HgZnPI (Pmm2)
functional: DFT-PBEsol
harmonic average of the effective mass of holes over crystal directions: 0.376 m_0

hR3-CaSi2, -1.2% biaxial strain parallel to (0001)
functional: PET-OMat-S (machine-learned potential)
remark: without LO-TO splitting
highest optical phonon frequency at Γ: 427 cm⁻¹
observed: unstrained CaSi2 (layered Zintl phase, R-3m): highest zone-centre phonon 415 cm⁻¹ (powder, Raman spectroscopy)

ZrMoN2 (P-3m1), +1.5% biaxial strain parallel to (11-20)
functional: SCAN
DOS near EF (about ±0.2 eV): 0.291 states/eV per atom

BaFe2S3 (Cmcm)
functional: DFT-PBE
remark: doubtful
a: 8.754 angstrom
unit cell dimension b: 10.72 angstrom
lattice parameter c: 5.178 angstrom
calculated density: 4.719 g/cc
mean nearest-neighbour (NN) spacing: 2.351 angstrom
shortest Fe–neighbor distance in the first coordination shell: 2.169 angstrom
observed: a = 8.784, b = 11.219, c = 5.286 Å (diffraction, on the paper's own axes)

AuZnAl (F-43m)
functional: DFT-PBE
DOS near EF (about ±0.2 eV): 0.348 states/eV per atom
avg. Fermi velocity vF: 11.78 10⁵ m/s
shear modulus (VRH average): 15.02 GPa
Young's modulus E in the Hill approximation: 42.72 GPa
elastic stiffness coefficient c11: 104.8 GPa
elastic stiffness coefficient c12: 85.20 GPa

Cs2AuCuO2 (C2/m)
functional: DFT-PBEsol
E_form: -0.93 eV/atom

W6C5 (C2/m), +1% uniaxial strain parallel to [100]
functional: DFT (LDA)
longest center-to-vertex distance in the W coordination polyhedron: 2.279 angstrom
strain averaged over the two transverse directions: -0.272 %

Ca2TiZrO6 (P4/mmm), under 2 GPa
functional: mBJ
electron effective mass: 0.76 m_0

Ti2PtSe2Te4 (P3m1), -4.5% uniaxial strain parallel to [11-20]
functional: rev-vdW-DF2
volume: 25.0 A^3/atom

HfPtSe4 (C2/m), -1% biaxial strain parallel to (100)
functional: rev-vdW-DF2
volume: 23.2 A^3/atom

ZrWTe8 (P422)
functional: r²SCAN+rVV10
DOS near EF (about ±0.2 eV): 0.259 states/eV per atom

cubic perovskite RbZnF3 (Pm-3m), +0.5% biaxial strain in the (111) plane
functional: DFT-PBE
volume: 14.8 A^3/atom
observed: unstrained RbZnF3 (P63/mmc): volume 14.50 Å³/atom (diffraction)

NaBrF2 (R-3m)
functional: PET-MAD-S 1.6 (machine-learned potential)
remark: without LO-TO splitting
highest optical phonon frequency at Γ: 497 cm⁻¹

HfTi3 (P4/mmm), [110]–[001] shear strain: +4.5%
functional: AM05
DOS near EF (about ±0.2 eV): 1.684 states/eV per atom
strain energy: 6.856 meV/atom
shear component of the stress tensor: 2.688 GPa

SrAg4AsSb (R3m)
functional: PET-OMAD-S (machine-learned potential)
bulk modulus B: 62 GPa

Sn5ZnO6 (Pmm2), -2% uniaxial strain along [010]
functional: r²SCAN+D3(BJ)
longest center-to-vertex distance in the Zn coordination polyhedron: 2.004 angstrom
strain averaged over the two transverse directions: 0.992 %

CeB6 (Pm-3m), -0.5% uniaxial strain along [111]
functional: DFT-PBE
lowest zone-center optical phonon frequency (negative if imaginary): 171.3 cm⁻¹

Hf4ZrC2N3 (Imm2), +1% biaxial strain parallel to (001)
functional: MACE-MPA-0 (machine-learned potential)
volume: 12.2 A^3/atom

HfTi3AlN3 (P-6m2)
functional: PET-OMat-S (machine-learned potential)
lowest zone-center optical phonon frequency (negative if imaginary): 49.45 cm⁻¹

GeBiSbTe4, free-standing 2D crystal, -2% in-plane biaxial strain
functional: WC
strain energy: 6.784 meV/atom
average in-plane stress (tensile positive): -2.425 N/m

GaSbO4 (P3121)
functional: HSE06@PBE
computed lowest direct band-gap energy E_dir: 3.916 eV

AlZr2NbO8 (I-4), -2% uniaxial strain along [001]
functional: DFT-r2SCAN
volume: 10.5 A^3/atom

rocksalt PbTe (Fm-3m)
functional: DFT-PBE
bulk modulus B: 38 GPa
observed: bulk modulus 39.8 GPa

Sr2MnCoO6 (P4/mmm)
functional: PET-OMat-S (machine-learned potential)
volume: 11.6 A^3/atom

Cd2Zn3SeTe4 (Imm2)
functional: revPBE+D3
computed lowest direct band-gap energy E_dir: 1.072 eV

GeSi2N4 (Pm)
functional: GFN1-xTB (tight binding)
remark: doubtful
electron effective mass: 1.32 m_0

GeSi7 (P-43m), -3.6% biaxial strain in the (001) plane
functional: PET-MAD-S 1.6 (machine-learned potential)
volume: 19.6 A^3/atom

LiTaO3 (Pnma)
functional: DFT-PBE
volume: 10.7 A^3/atom
observed: LiTaO3 (R3c): volume 10.57 Å³/atom (293 K, diffraction)

Sr2TiPbO6 (Amm2), in the Ba2TiPbO6 lattice
functional: DFT-PBE
computed Eg: 0.64 eV

SnSSe, free-standing 2D crystal
functional: DFT-PBE
remark: doubtful
ionization potential (IP): 6.07 eV

SiS2-type BeBr2
functional: MACE-MPA-0+D3(BJ) (machine-learned potential)
remark: without LO-TO splitting
highest optical phonon frequency at Γ: 603 cm⁻¹
observed: highest zone-centre phonon 585 cm⁻¹ (powder, Raman spectroscopy)

Na2Ga2S3Se (Pm), on the lattice of In2Ga2S3Se
functional: DFT-PBEsol
computed lowest direct band-gap energy E_dir: 0.262 eV